Zn4HgSeTe4 (Cm), +1.5% equibiaxial strain in (001)
functional: Stillinger-Weber (force field)
lowest ω_opt(Γ) (< 0 if imaginary): 42.29 1/cm

tetragonal BaO2 (I4/mmm), -1.5% biaxial strain in the (110) plane
functional: PET-OMat-S (machine-learned potential)
V/N: 16.9 Å³ per atom
lab value: unstrained BaO2 (I4/mmm): volume = 16.33 Å³/atom (diffraction)